DFT results

Cl2 I3 K1 [P2_1/m] | r2SCAN | volume: 40 Å³/atom
Ac2 Al2 I1 [P-3m1] | r2SCAN+rVV10 | volume: 35 Å³/atom
Nb1 O6 Rb1 W1 [Imma] | r2SCAN | volume: 15 Å³/atom
N3 P1 Ti1 [Pc] | r2SCAN | volume: 13 Å³/atom
Cu1 O2 Rh1 [P6_3/mmc] | r2SCAN | volume: 12 Å³/atom; vs experiment: Cu1 O2 Rh1 (R-3m): volume = 11.71 Å³/atom (diffraction)
Cu3 S2 Se1 [Cmcm] | r2SCAN+rVV10 | volume: 18 Å³/atom
Ir1 Li1 Mg2 [Fm-3m] | LDA | volume: 15 Å³/atom
Al1 Mg1 Rh2 [Fm-3m] | PBEsol | volume: 14 Å³/atom